GaN, beryllium-for-gallium substitution, q = -1, defect density 1×10²⁰ cm⁻³, without phonon-carrier scattering, orientational average by HSE06 (partly with r2SCAN force constants) + T-matrix and Boltzmann transport (remark: the same calculation in r2SCAN missed its lab check on dopants that give free carriers; the defect's scattering is probably a little low) => phonon thermal conductivity kph at 300 K for a Casimir length of 20 nm 17.6 W/(m K), phonon thermal conductivity kph at 300 K for a Casimir length of 100 nm 41.7 W/(m K), phonon thermal conductivity kph at 300 K for a Casimir length of 1000 nm 89.3 W/(m K)
gas-phase dissociation Sn(NHMe)4 → Sn(NHMe)3 + NHMe by ωB97M-V//ωB97X-D3(BJ) (remark: not checked against measurements) => dissociation energy at 0 K 2.74 eV
EuGe2-type CaSi2 by RPBE => lattice parameter a 3.918 Å, unit-cell parameter c 5.015 Å; vs observed: a = 3.85, c = 5.2 Å (diffraction)
EtSH adsorbed on TiN(111), with a full layer of O in the places of the next N, and H on one O in three, molecular adsorbate, areal density 1.08 nm⁻² by r2SCAN+rVV10 (remark: not checked against measurements; an idealized termination) => electronic adsorption energy ΔE_ads, exothermic negative -0.69 eV
amorphous Zr2Al2O7, reaction Al-O + HF → Al-F + H-O of one molecule with one Al-O bond, at one 1.74 Å bond picked for a low transition state, with the attacked Al bonded to 4 O, and the leaving O to 2 Al and 1 Zr at angles of 115° and 129° to the bond by r2SCAN+rVV10 (remark: a learned potential made the glass) => computed Eg (Γ point, unreacted cell without the molecule) 3.92 eV
Mo2N (space group I41/amd), Ta migration by the vacancy mechanism, on Mo's site, paired with a vacancy of Mo by optB86b-vdW on r2SCAN geometries (remark: not checked against measurements; the host's order may not be its lowest; the perfect host can distort, which makes this less sure; a lower path may be missing; activation energies built on it missed their lab check) => migration energy along [100] 2.63 eV, highest saddle-point energy for solute jumps, relative to the most stable solute–vacancy pair 1.88 eV
acetic acid adsorbed on hydroxylated monoclinic HfO2(001), with 7.6 bridging OH per nm², coverage 0.95 per nm², intact by rev-vdW-DF2//r2SCAN+rVV10 (remark: not checked against measurements; at best metastable, as a reacted form is lower in r2SCAN+rVV10) => electronic adsorption energy ΔE_ads, exothermic negative -1.20 eV
reaction Al(N(CH3)2)2(Me-amd)* → Al(N(CH3)2)2* + Me-amd* on Al-terminated θ-CuAl2(001), Me-amd: N,N'-dimethylacetamidinate by r2SCAN+rVV10//rev-vdW-DF2 (remark: this method puts whole depositions too far uphill) => reaction energy E_rxn, non-interacting separate adsorbates -0.03 eV
cleavage of the CuCl–OH bond in gas-phase CuCl(OH) by r2SCAN-D4//ωB97X-D3(BJ) (remark: not checked against measurements; the double hybrid and the other functionals disagree) => dissociation energy at 0 K 3.04 eV
the reaction CHCHCHCHC* → CHCHCHC* + CH* on Rh(111) by optB88-vdW//rev-vdW-DF2 (remark: not checked against measurements) => reaction energy E_rxn, non-interacting separate adsorbates 0.15 eV
dissociation of adsorbed SiClF into SiF* and Cl* on Si-terminated t-WSi2(112) (tetragonal) by RPBE//rev-vdW-DF2 (remark: not checked against measurements; the surface itself rearranges) => reaction energy E_rxn, non-interacting separate adsorbates -0.23 eV
isolated Ga⁰–Os⁰ atom pair, lowest-lying state found, measured from the free-atom dissociation limit by scalar-relativistic MP2 (remark: not checked against measurements; lacks spin-orbit coupling, which matters here; less sure, as one determinant describes the pair poorly) => V(r = 1.3 Å) 43.71 eV, V(r = 1.4 Å) 27.25 eV, V(r = 2 Å) -0.742 eV
(2×2)-O/Ru(0001) (0.25 ML, hcp hollow), C atom (bonded to 3 H and C; one of 3 alike) of intact adsorbed tBuNH2, adsorbate coverage of 0.99 per nm² by r2SCAN on r2SCAN+rVV10 geometries => net Bader charge of the carbon atom in the ground state -0.03 e, spread of the C 1s initial-state shifts across like atoms (highest minus lowest) 0.27 eV
hydroxylated (-111) surface of monoclinic ZrO2, with 4.5 bridging OH groups per nm², MoO2Cl2 adsorbed on a full inhibitor layer of trimethoxy(propyl)silane (bound by Si(nPr)(OMe)3 + H* → SiC5H13O2* + CH4O; 2.3 per nm²), less one molecule per cell,, 1.33 nm² periodic slab model by HSE06-D3(BJ)//r2SCAN+rVV10 (remark: not checked against measurements) => E_ads of the molecule (negative = bound) -2.69 eV
ZnO (space group P6_3mc, #186), Ag substituting for Zn at the I1 intrinsic stacking fault on (0001), q = -1 by HSE06 on r2SCAN geometries (remark: not checked against measurements) => dopant segregation energy at the site closest to the fault plane, taken from the side of the polar fault with the lower dopant energy, negative values meaning segregation is favored -0.004 eV, minimum segregation energy over sites near the planar fault, for the side of the polar fault on which the defect has the lower energy, negative if bound to the fault -0.022 eV
Ruddlesden–Popper (RP) compound Ca2SnO4, relaxed to zero stress by LDA (remark: not checked against measurements) => energy relative to 1 perovskite CaSnO3 + 1 rock-salt CaO 153.0 meV per formula unit
gas-phase dissociation ZnEt(SH)⁻ → Zn(SH) + C2H5⁻ by ωB97M-V//ωB97X-D3(BJ) (remark: not checked against measurements) => energy change on dissociation at 0 K 3.19 eV
a-SiCN:H (39 at.% H, Si36N22C28H54), one NH3 molecule, at the bottleneck of a single glass model, ring made of 12 Si, 5 C and 7 N, centered 1.38 Å from the nearest atom of the undeformed glass, closest gas–glass pair H–H at 1.83 Å by transition-state theory on r2SCAN+rVV10 (remark: not checked against measurements; the glass is a bond-switching model; may hold only below about 10^4 Pa; a lower path may be missing; uncertain by an order of magnitude or more; a real film may be far more permeable) => log10 of that cell's dilute-gas permeability in mol/(m s Pa) at 25 °C -37.4
WC (space group P-6m2, #187), silicon diffusion by exchange with a vacancy, replacing tungsten, with a tungsten-site vacancy as its partner by r2SCAN => QTAIM (Bader) net atomic charge of Si at the saddle point 1.94 e, m_Si at the TS 0.0 Bohr magnetons, relaxation volume ΔV_rel at the transition state 0.0 Å3, d_min(Si-C) at the TS 2.07 Å, d_min(Si-W) at the TS 2.57 Å
reaction SiHN(C(CH3)(NCH3))(CH3)* → SiN(C(CH3)(NCH3))(CH3)* + H* on Sc/Si-terminated ScSi(010) (axes c < a < b) by rev-vdW-DF2 (remark: the program warned about an electronic state) => transition-state Si–H bond length for the bond being broken 2.40 Å, ν_imag of the transition state (magnitude, slab frozen) 503 cm^-1, q_Bader(ads) at the TS -1.28 e, ZPE difference between transition state and initial state -0.09 eV
reaction Al(CH3)2(Cp)* → Al(CH3)(Cp)* + CH3* on Al/Sc-terminated Al3Sc(111) by harmonic transition-state theory on r2SCAN+rVV10//rev-vdW-DF2 (remark: the same calculation in rev-vdW-DF2 missed its lab check on barriers) => lg(k_fwd/s⁻¹) at 200 °C 7.8, lg(k_fwd/s⁻¹) at 300 °C 8.6, lg(k_fwd/s⁻¹) at 400 °C 9.1, log10 of the reverse rate constant in s⁻¹ at 300 °C, per site at unit coverages 7.9, log10 γ at 300 °C, γ = reaction probability per gas-surface collision 0.0
a-Ga-Zn-O (cation ratio Ga:Zn = 1:5), O atom (bonded to 4 Zn; 3.17 Å from the defect) at an O vacancy (charge 0; the missing O was bonded to 1 Ga and 2 Zn; nearest metals Ga at 1.6 Å, Zn at 1.7 Å, Zn at 2.4 Å, Zn at 2.8 Å and Zn at 2.8 Å) by r2SCAN (remark: not checked against measurements; a learned potential made the glass; with the core hole its sign may differ) => initial-state ΔBE(O 1s) vs. the O mean in the defect-free film -0.37 eV, O 1s BE shift (initial state only, same atom, defective minus pristine) 0.02 eV
GaN (wurtzite), Mg content 16.7% and Ti content 16.7% of cation sites, (0001)-oriented film at 0% biaxial strain, single Ga32Mg8Ti8N48 special quasirandom structure by PBEsol (remark: the same calculation in r2SCAN+rVV10 missed its lab check) => electronic dielectric constant in the basal plane 6.33, ε∞ (E ∥ c) 6.61
antipolar Pbca-HfO2 with 18.8% of the host cations replaced by scandium and 4.69% of the oxygen sites left vacant to compensate, fully relaxed, single Hf26Sc6O61 SQS by LDA (remark: not checked against measurements) => pseudocubic lattice parameter, shortest axis 4.968 Å, intermediate pseudocubic lattice constant 5.014 Å, largest of the three pseudocubic cell lengths 5.121 Å
isolated As⁰–Au⁰ atom pair, lowest-lying state found, measured from the free-atom dissociation limit by scalar-relativistic LDA (remark: not checked against measurements) => V(r = 0.8 Å) 544.8 eV, V(r = 0.9 Å) 336.0 eV, V(r = 1 Å) 209.1 eV, V(r = 1.1 Å) 128.9 eV, V(r = 1.2 Å) 79.18 eV, V(r = 1.3 Å) 48.27 eV
gas-phase reaction Hf(OEt)4 + HF → HfF(OEt)3 + EtOH by PBE0-D3(BJ) (remark: not checked against measurements; the reactants first form a complex; the barrier from the reactants' complex may be much higher) => single-step enthalpy barrier at 298 K from separated reactants -44.5 kJ mol⁻¹, single-step activation entropy from isolated reactants at T = 298 K, p = 1 bar -167 J/(mol K)
Σ5 [001] symmetric tilt GB with (310) boundary plane in fcc Cu by PBEsol (remark: the same calculation in r2SCAN missed its lab check) => σGB (grain boundary energy) 1.017 J m⁻²
H interstitial near the amorphous HfO2/amorphous InGaZn4O7 interface, depth of 3.9 Å in amorphous InGaZn4O7 from interface 2, 1 O neighbor(s) in charge state +1, 2 Zn neighbor(s) in charge state -1 by HISS (remark: one site in one model; shallow levels aren't counted) => lowest-formation-energy charge state across the whole amorphous InGaZn4O7 band gap 1 e
gas-phase reaction GaMe2(tBu) → GaMe2 + tBu by r2SCAN-D4//PBE0-D3(BJ) (remark: not checked against measurements) => ΔH_diss(298 K) of the bond 236.1 kJ mol⁻¹
the product complex of the gas-phase abstraction MoOF4 + SiCl3 → MoOF3 + SiCl3F, doublet by ωB97M-V//ωB97X-D3(BJ) (remark: not checked against measurements) => relative enthalpy at 298 K (vs. separated reactants) -273.1 kJ mol⁻¹
aqueous cleavage of the Ti-N bond of Ti(OOH)(OH)2-NHTi(OH)3 (a cluster model of titanium nitride in peroxide) by HF2⁻, 3 additional explicit water molecules, 1 M etchant, pathway in which the metal first binds the incoming group by B3LYP-D4/C-PCM (remark: this method missed its lab check; the metal has fewer neighbors than in many solids, so may react far more easily than its film; the metal may hold too few waters; ωB97M-V's barriers on metals are below measured ones; forms with a further bridge, which can be much lower, were left out) => ΔG at 25 °C from the lower to the upper of the two points defining the ωB97M-V barrier 26.0 kJ mol⁻¹
fluorinated monoclinic ZrO2(-111), with 18.0 F per nm², reaction Zr* + 4 F* + 4 HI(g) → Zr vacancy + ZrI4(g) + 4 HF(g) at a top Zr atom (originally bonded to already come out onto the surface, 6.4 Å from its site, and has 6 F), in a rebuilt form of the surface, 1.33 nm² cell by RPBE//r2SCAN+rVV10 (remark: r2SCAN+rVV10 missed its lab check on which materials etch; the surface has many rebuilt forms, and lower ones may exist; the surface is metastable, as it has a lower form) => overall reaction energy, normalised to the number of atoms removed 2.30 eV